First-principles data

Crystal; Space group; Method; Birefringence; Refractive index; experiment
LiICl2; R-3m; r2SCAN, of the electrons alone; 0.733; 1.931; -
Tl₃SbS₃; #160; r2SCAN, of the electrons alone, at long wavelengths; 0.528; 3.222; -
KI₂O₅F; #8; r2SCAN, of the electrons alone, at long wavelengths; 0.235; 1.796; -
cubic ZnIn₂S₄; #227; r2SCAN, of the electrons alone, at long wavelengths; 0.000; 2.551; ZnIn2S4 (R3m): refractive index = 2.5 (single crystal, at 480 nm, interference fringes at 10 micrometre wavelength)
TlAuCl₄; #15; r2SCAN, of the electrons alone, at long wavelengths; 0.418; 2.038; -
NaScTi2O6; Pmn21; HSE06, of the electrons alone, at long wavelengths; 0.102; 2.268; -
PbICl; Pnma; r2SCAN, of the electrons alone; 0.122; 2.574; -
KSnAs; R3m; HSE06+D3, of the electrons alone, at long wavelengths; 0.746; 2.910; -
defect chalcopyrite ZnIn₂Se₄; -; r2SCAN, of the electrons alone, at long wavelengths; 0.009; 2.624; -
ZrNI; #9; r2SCAN, of the electrons alone, at long wavelengths; 0.423; 2.409; -
RbAuSe; #63; r2SCAN, of the electrons alone, at long wavelengths; 0.503; 2.141; -
RbScTe₂; #166; r2SCAN, of the electrons alone, at long wavelengths; 0.549; 2.640; -
CsBi₃S₅; #62; r2SCAN, of the electrons alone, at long wavelengths; 0.490; 2.941; -
lanarkite-type Pb₂O(SeO₄); -; HSE06, of the electrons alone, at long wavelengths; 0.087; 1.942; -
CsPb₃LaTe₅; #160; r2SCAN, of the electrons alone, at long wavelengths; 0.477; 3.094; -
Sn2(SO4)F2; C2/c; r2SCAN, of the electrons alone, at long wavelengths; 0.083; 1.876; -